Calculated properties

crystal & symmetry & case & method & remark & maximum zone-center phonon frequency (no LO-TO splitting) [cm-1] & lab value \\
\hline
cinnabar (HgS) & - & (0001) in-plane biaxial strain of +2% & PET-OMAD-S+D3(BJ) (machine-learned potential) & without LO-TO splitting & 327 & unstrained HgS (P3121): highest zone-centre phonon 342 cm⁻¹ (Raman and infrared spectroscopy) \\
ScNi4Au & F-43m & under uniaxial strain of +3.6% in the [111] direction & PET-MAD-S 1.6 (machine-learned potential) & without LO-TO splitting & 361 & - \\
Cu2CdSiSSe3 & Cm & - & r²SCAN & without LO-TO splitting & 461 & - \\
NbAgCo3Ni & R3m & - & r²SCAN & without LO-TO splitting & 376 & - \\
BaCu2Al & R-3m & - & GGA-PBEsol & without LO-TO splitting & 321 & - \\
TaTi2MoP4 & Pmm2 & - & GGA-PBEsol & without LO-TO splitting & 411 & - \\
LaPdNiZn & R3m & - & SevenNet-l3i5 (machine-learned potential) & without LO-TO splitting & 222 & - \\
In4GaP4As & I-4m2 & P = 1 GPa & GFN1-xTB (tight binding) & without LO-TO splitting & 370 & - \\